{"compound": "TlGaTe2", "space_group": "I4/mcm", "lab value": "Debye temperature = 155 K (TlSe type)", "method": "r²SCAN+D3", "longitudinal acoustic velocity (vL) [km s⁻¹]": 2.64, "vT [km s⁻¹]": 1.52, "T_Debye [K]": 159}
{"compound": "hcp Sc", "space_group": "P63/mmc", "lab value": "a = 3.31 Å (hcp)", "method": "vdW-DF-cx", "a-axis lattice constant [Å]": 3.282, "c [Å]": 5.085}
{"compound": "CdSc₂S₄", "space_group": "Fd3̄m", "method": "revPBE", "ΔEf [eV atom⁻¹]": -1.53}
{"compound": "CsCu2I3", "space_group": "Cmcm", "system": "on the r2SCAN+rVV10 structure", "method": "B3LYP", "computed electronic band gap [eV]": 3.59}
{"compound": "NaBrO3", "space_group": "P213", "lab value": "formation enthalpy = -343 kJ/mol (cubic, 298 K)", "method": "DFT (r2SCAN)", "ΔEf [eV atom⁻¹]": -0.61}
{"compound": "urania", "space_group": "Fm3̄m", "lab value": "formation enthalpy = -1085 kJ/mol (298 K)", "method": "PET-OMATPES (a learned potential that was trained on r²SCAN), at its own relaxed structure and not DFT's", "ΔEf [eV atom⁻¹]": -3.69}
{"compound": "half-Heusler hafnium nickel tin", "space_group": "F4̄3m", "method": "HSE06+D3", "ΔEf [eV atom⁻¹]": -0.80}
{"compound": "cubic BaSnO3", "space_group": "Pm-3m", "lab value": "longitudinal speed of sound = 6373 m/s (cubic, ceramic, about 95% dense, ultrasonic pulse-echo), transverse speed of sound = 3814 m/s (ceramic, 95% dense, ultrasonic pulse-echo), Debye temperature = 522 K (ceramic, from elastic constants, 95% dense, ultrasonic pulse-echo)", "method": "revPBE", "longitudinal acoustic velocity (vL) [km s⁻¹]": 5.90, "vT [km s⁻¹]": 3.52, "T_Debye [K]": 472}
{"compound": "Yb2Ti2O7", "space_group": "Fd-3m", "method": "r²SCAN+D3", "elastic stiffness coefficient c33 [GPa]": 372, "elastic stiffness coefficient c44 [GPa]": 106, "elastic stiffness coefficient c66 [GPa]": 106}
{"compound": "zinc-blende cadmium telluride", "system": "on the r2SCAN+rVV10 structure", "lab value": "band gap = 1.44 eV", "method": "B3LYP", "computed electronic band gap [eV]": 1.75}
{"compound": "TmZn", "space_group": "Pm-3m", "lab value": "volume = 21.70 Å³/atom (diffraction)", "method": "BLYP", "volume [Å3/atom]": 22.7}
{"compound": "iron pyroborate", "space_group": "P1̄", "method": "DFT (PBE)", "volume [Å3/atom]": 9.9}